DFT results

orthorhombic GeS (Pnma) / GGA-PBEsol / calculated minimum direct band gap 1.06 eV [experiment: smallest direct gap = 1.59 eV (single crystal, 295 K, photoreflectance)]
zircon-type yttrium chromate(V) / r2SCAN0 / shear modulus (isotropic average) 54.2 GPa / isotropic modulus of elasticity E 145 GPa / Poisson coefficient ν in the isotropic approximation 0.333 / second-order elastic constant C11 243 GPa / second-order elastic constant C12 60.6 GPa / second-order elastic constant C13 93.8 GPa